DFT results

Calculations on rhombohedral dibismuth tritelluride [R-3m, rhombohedral] with r2SCAN+D3 (remark: the highest of several in any direction) yield a LO phonon at Γ of 144 cm⁻¹.
Calculations on monoclinic lanthanum orthoniobate with r2SCAN+D4 yield a static permittivity of 24. Measurements on LaNbO4 (C2/c) find a static permittivity of 19.3 (ceramic, at microwave frequency).
With LDA, we obtain for Ni3Sn4 [C2/m, monoclinic] an energy of formation of -0.3 eV/atom. Experiment gives it a formation enthalpy of -168 kJ/mol (298 K).
Calculations on RuB2-type osmium diboride with RPBE yield a volume of 9 Å³/atom. In the lab, it shows a volume of 9.14 Å³/atom (diffraction).
Calculations on Bi2O6Sr [P-31m, trigonal] with PBEsol yield an energy of formation of -1.4 eV/atom.
Calculations on Gd3Ga5O12 [Ia-3d] with r²SCAN yield a lattice constant a of 12.386 Å. Experiment gives Gd3Ga5O12 (Ia-3d) a = 12.383 Å (garnet, single crystal, Czochralski-grown, slightly contaminated during growth).
With CAM-B3LYP, we obtain for zinc-blende boron antimonide (geometry optimized with r2SCAN) a calculated band gap of 3.9 eV.
Calculations on chalcopyrite AGS [I-42d, tetragonal] with PBEsol yield an elastic constant C33 of 85.4 GPa, an elastic constant C44 of 27.0 GPa and an elastic constant C66 of 35.8 GPa. When it is measured, the C33 is 75.8 GPa (tetragonal, single crystal, 298 K), the C44 is 24.9 GPa (average of published measurements) and the C66 is 31.4 GPa (average of published measurements).
With optB88-vdW, we obtain for Ru3Sn7 [Im-3m, cubic] an energy of formation of -0.2 eV/atom.
With r2SCANh, we obtain for BaLa2O5Zn [I4/mcm, tetragonal] an electronic permittivity of 4.22.
Calculations on Ge2MnNa2Se6 [I4/mcm, tetragonal] with rVV10 yield an energy of formation of -0.5 eV/atom.
With r2SCANh, we obtain for CaO5SiSn [C2/c, monoclinic] a calculated band gap of 5.2 eV.
With r2SCAN0, we obtain for GeP4Rb4Se12 [Pca21, orthorhombic] (using the r2SCAN-rVV10 relaxed structure) a calculated band gap of 3.1 eV. In experiments on GeP4Rb4Se12 (orthorhombic), the band gap is 2.0 eV.
With rVV10, we obtain for CaO3Pt [Cmcm, orthorhombic] a bulk modulus of 152 GPa.
Calculations on Bi2CaMg2 [P-3m1, trigonal] (using the r2SCAN-rVV10 relaxed structure) with G0W0@HSE06 yield a calculated least direct gap of 1.47 eV.
With PET-OMATPES (a learned potential that was trained on r2SCAN), at its own relaxed structure and not DFT's, we obtain for B2 TiOs [Pm-3m] an energy of formation of -0.8 eV/atom.